According to HSE06, hexagonal praseodymium(III) oxide (remark: 4f levels left out) has a computed Eg (direct) of 5.54 eV and a computed E_gap with SO coupling of 5.17 eV. In the lab, it shows a band gap of 3.8 eV (hexagonal).
At the r2SCAN level, SrAg2GeS4 [I222] shows an incompressibility of 48 GPa.
According to r2SCAN, the (111) surface of Ta3W13 [Amm2] has a surface energy γ of 3.41 J m⁻².
At the r²SCAN+rVV10, against HSE06's band edges level, interstitial F in Al2BiP [I-42d] shows a donor level below the CBM of 1.08 eV, an EA − EV of 0.38 eV and a deepest defect level measured from the nearest band edge of 0.38 eV.
According to r2SCAN, the (107) surface of Ce2NiGa10 [I4/mmm] has an E_ads(H) from r2SCAN of -0.45 eV, an E_ads(N) from r2SCAN of -0.76 eV and a difference in adsorption energies (H minus N) at the r²SCAN level of 0.31 eV.
At the r²SCAN+rVV10 level, CdC4HO4N3·2H2O [P2_1/c] shows a net magnetization of 0.00 μB per atom.
According to LDA, In2Bi [P6_3/mmc] has a rigidity modulus of 9 GPa and a Young's modulus of 27 GPa.
According to r2SCAN, Hf2TiN3 [P6_3/mmc] has a rigidity modulus of 158 GPa and a Young's modulus of 396 GPa.
At the r2SCAN level, Ag4SnP10 [R3m] shows an incompressibility of 67 GPa.
At the r2SCAN level, chalcopyrite magnesium silicon arsenide(102) [I-42d] (remark: on (102), C next to Si, H to As and Si) shows a r2SCAN activation energy for CH4 dissociation from the gas phase of 1.355 eV, a dissociation barrier of adsorbed CH4 (r2SCAN) of 1.51 eV and a CH4 dissociation TS energy (r2SCAN) of 1.35 eV.
At the r²SCAN+rVV10 level, FeCo7 [Fm-3m] shows a largest atom-resolved magnetic moment of 2.91 μ_B, a μ_0M_s of 2.07 T, an unsigned degree of spin polarisation at EF of 59 % and an E(lowest non-FM order) − E(FM) of 162 meV per magnetic atom.
At the r2SCAN level, strontium metaborate [Pbcn] shows a mass density of 3.34 g/cm3 and a cohesive energy of the solid of 6.56 eV per atom.
At the PBEsol level, Ti2CN [P4/mmm] shows a volume per atom of 9.6 Å3/atom.
According to r2SCAN, FeNi12Ge3 [P4/mmm] has a mass density of 9.23 g/cm3, an energy relative to competing phases of 9 meV per atom, a cohesive energy of the solid of 4.72 eV per atom and a total density of states (TDOS) at EF of 0.50 per eV per atom.
At the r²SCAN+rVV10 level, Nd3Dy(30-31) [P6_3/mmc] shows an electron work function of 3.12 eV.
According to HSE06, Ag2Ta4O11 [R-3c] has a computed Eg (direct) of 4.22 eV, a mass density of 9.00 g/cm3 and an energy relative to competing phases of -18 meV per atom. In the lab, it shows a band gap of 3.9 eV (powder).
At the r2SCAN level, neutral V_S in Ca2GeS4 [Pnma] (S-rich) shows a formation energy of 2.30 eV.
According to r²SCAN+rVV10, TlAlI4 [P2_1/c] has an incompressibility of 11 GPa.
At the r2SCAN level, olivine-type calcium thiosilicate(210) shows a surface energy γ of 0.65 J m⁻².
According to r2SCAN, TiMn6Ge6(0001) [P6/mmm] has an E_ads(O) from r2SCAN of -0.43 eV, an E_ads(N) from r2SCAN of -0.35 eV and a difference in adsorption energies (N minus O) at the r²SCAN level of 0.084 eV.
According to the study of adsorption in HSE06 (starting from r²SCAN's structures), orthorhombic gadolinium manganite(100) has an adsorption energy E_ads of H2O calculated with the HSE06 hybrid functional of -0.94 eV, an adsorption energy E_ads of NH3 calculated with the HSE06 hybrid functional of -0.95 eV and a ΔEad(H2O) − ΔEad(NH3) from hybrid DFT (HSE06) of 0.00 eV.
At the RPBE level, Th5Pb3 [P6_3/mcm] (remark: −3.37 eV on another face) shows an adsorption energy of atomic nitrogen at the GGA-RPBE level of -3.03 eV.
At the HSE06 level, LiTa3O8 [Cmmm] shows a volume per atom of 11.4 Å3/atom. Measurements on LiTa3O8 (C2/c) find a volume of 11.41 Å³/atom (diffraction).
At the HSE06 with spin-orbit coupling where it matters, averaged at 300 K, over all directions level, Ca2CdP2 [Cmc2_1] shows an avg. mh* at the HSE06 level of 0.50 m0.